Task: estimate the r²SCAN+rVV10 result for the (110) surface of BN in F-43m, no. 216 (15.3 Å thick).
Answer: calculated minimum direct band gap 3.663 eV
As measured, BN (hexagonal (h-BN), P63/mmc) has a smallest direct gap of 6.4 eV (film, 300 K, photocurrent spectroscopy).

Task: estimate the PBE0@PBE result for a freestanding sheet of 2H-SnS2 (5L).
Answer: calculated minimum direct band gap 3.154 eV
In the lab, bulk SnS2 (CdI2 type (C6), P-3m1) shows a smallest direct gap of 2.88 eV (direct transition, optical absorption).